{"compound": "InGe2Te3", "space_group": "Immm", "method": "r2SCAN+rVV10", "formation energy from the elements [eV per atom]": -0.13}
{"compound": "TiIrGe", "space_group": "Ima2", "method": "DFT (PBEsol)", "formation energy from the elements [eV per atom]": -0.75}
{"compound": "SiPN3", "space_group": "Cc", "method": "hybrid DFT (HSE06)", "formation energy from the elements [eV per atom]": -0.74}
{"compound": "calcium hexafluoroplatinate(IV) (CaPtF6)", "space_group": "R-3", "method": "r2SCAN0", "formation energy from the elements [eV per atom]": -2.68}
{"compound": "Mg2HgTe3", "space_group": "I-4m2", "method": "DFT (r2SCAN)", "formation energy from the elements [eV per atom]": -0.76}
{"compound": "Ti8O13", "space_group": "R-3", "method": "hybrid DFT (HSE06)", "formation energy from the elements [eV per atom]": -3.10}
{"compound": "Ti5Bi", "space_group": "Cmmm", "method": "r2SCAN+rVV10", "formation energy from the elements [eV per atom]": -0.12}
{"compound": "Ca2NiO3Cl", "space_group": "P4/nmm", "method": "r2SCAN+U+rVV10", "formation energy from the elements [eV per atom]": -2.35}
{"compound": "Mn5Si3-type Zr5Si3", "space_group": "P63/mcm", "method": "DFT (r2SCAN)", "formation energy from the elements [eV per atom]": -0.87, "experiment": "formation enthalpy -138 kcal/mol (298 K)"}
{"compound": "VCr2C2", "space_group": "Cmcm", "system": "treated as non-magnetic", "method": "r2SCAN+rVV10", "formation energy from the elements [eV per atom]": -0.15}
{"compound": "BaSrAg", "space_group": "Pbca", "method": "DFT (r2SCAN)", "formation energy from the elements [eV per atom]": -0.17}
{"compound": "HfMoN2", "space_group": "Pnma", "method": "hybrid DFT (HSE06)", "formation energy from the elements [eV per atom]": -1.16}
{"compound": "Ba3V2O8", "space_group": "R-3m", "method": "DFT (r2SCAN)", "formation energy from the elements [eV per atom]": -3.15}
{"compound": "LiZr2(PO4)3", "space_group": "P21/c", "method": "r2SCAN+rVV10", "formation energy from the elements [eV per atom]": -2.97}
{"compound": "cubic cesium sodium lanthanum bromide", "method": "r2SCAN+rVV10", "formation energy from the elements [eV per atom]": -2.11}
{"compound": "SrErF5", "space_group": "P21/c", "method": "r2SCAN+rVV10", "formation energy from the elements [eV per atom]": -4.43}
{"compound": "Cu16Hg7RuSi8Te24S8", "space_group": "Cm", "method": "r2SCAN+rVV10", "formation energy from the elements [eV per atom]": -0.17}
{"compound": "DyRhIn", "space_group": "P-62m", "method": "r2SCAN+rVV10", "formation energy from the elements [eV per atom]": -0.86}
{"compound": "Cs2Mo3O10", "space_group": "C2/c", "method": "hybrid DFT (HSE06)", "formation energy from the elements [eV per atom]": -2.06, "experiment": "formation enthalpy -3077 kJ/mol (monoclinic, powder, 298.15 K, solution calorimetry)"}
{"compound": "Ni2In3", "space_group": "P-3m1", "method": "r2SCAN+rVV10", "formation energy from the elements [eV per atom]": -0.23, "experiment": "formation enthalpy -103.6 kJ/mol (298.15 K, experimental value quoted from Schmid)"}
{"compound": "pentaniobium trisilicide (Nb5Si3)", "space_group": "P63/mcm", "method": "r2SCAN+rVV10", "formation energy from the elements [eV per atom]": -0.64, "experiment": "Nb5Si3 (tetragonal, I4/mcm): formation enthalpy -451.9 kJ/mol, or -0.5855 eV/atom (298 K)"}
{"compound": "La12Bi3SbO28", "space_group": "C2/m", "method": "r2SCANh", "formation energy from the elements [eV per atom]": -3.00}
{"compound": "ilmenite-type NaNbO3", "space_group": "R-3", "method": "DFT (LDA)", "formation energy from the elements [eV per atom]": -2.79, "experiment": "NaNbO3 (Pbcm): formation enthalpy -1315.9 kJ/mol (298 K)"}
{"compound": "Ti2TcAl", "space_group": "Fm-3m", "method": "DFT (r2SCAN)", "formation energy from the elements [eV per atom]": -0.52}
{"compound": "Cu7AuGa8O16", "space_group": "C2/m", "method": "r2SCANh", "formation energy from the elements [eV per atom]": -1.52}
{"compound": "Ti8CN2", "space_group": "C2/m", "method": "DFT (r2SCAN)", "formation energy from the elements [eV per atom]": -0.97}
{"compound": "Hf7Sn8VF48", "space_group": "I4/mmm", "method": "r2SCAN0", "formation energy from the elements [eV per atom]": -3.39}
{"compound": "LiCd2InSe4", "space_group": "Pmn21", "method": "DFT (r2SCAN)", "formation energy from the elements [eV per atom]": -0.91}
{"compound": "Zr2SnN", "space_group": "P63/mmc", "method": "DFT (r2SCAN)", "formation energy from the elements [eV per atom]": -1.22}
{"compound": "Na3CoO3", "space_group": "P-1", "method": "r2SCAN+U", "formation energy from the elements [eV per atom]": -1.50}
{"compound": "silver lead diphosphate (Ag2PbP2O7)", "space_group": "P-1", "method": "DFT (r2SCAN)", "formation energy from the elements [eV per atom]": -1.75}
{"compound": "LiAg7Cr8Zr8S32", "space_group": "Fmm2", "method": "DFT (r2SCAN)", "formation energy from the elements [eV per atom]": -1.23}